Computed values

AgAlTe2 in I-42d, on the lattice of AgGaTe2 by HSE06@PBE -> computed smallest direct gap 2.000 eV [observed: unstrained AgAlTe2 (I-42d): band gap 2.27 eV]
hexagonal diamond (C) by PBE+D3(BJ) -> computed smallest direct gap 4.982 eV [observed: C (Fd-3m): smallest direct gap 7.3 eV (ultraviolet reflectance with Kramers-Kronig analysis)]